When ordered Si₀.₅Ge₀.₅ in P3m1 is calculated with WC, the volume is 21.4 Å³/atom. Experimentally, ZrGeO4 (I41/a) has a volume of 10.41 Å³/atom (diffraction). We ran rigid-ion Morse (force field) on ZrGeO4 in Pmmm and found that its volume is 11.2 Å³/atom. When CS₂ in P4₂/mnm (at 2 GPa) is calculated with rVV10 (remark: doubtful), the hole mass (harmonic mean over directions) is 0.737 m_e. We ran PBE0 on TiZrSnS₆ in R3̄ (R-3 order with 0% unlike pairs) and found that its computed band gap is 1.99 eV. We ran rVV10 on C₈H₂Cl₄O₄ in C2/m (remark: doubtful) and found that its hole mass (harmonic mean over directions) is 4.465 m_e. When C₈H₅ClN₄ in P1̄ (at 1.5 GPa) is calculated with DFT (LDA), the mean electron mass is 1.80 m_e. When Cu₂TiN₂ in P3̄m1 is calculated with DFT-PBEsol, the energy of formation is -0.45 eV/atom. We ran DFT (LDA) on Ga₂Al₄N₃As₃ in P3m1 (remark: doubtful: it includes the strain energy of another functional's geometry) and found that its energy of formation is -0.48 eV/atom.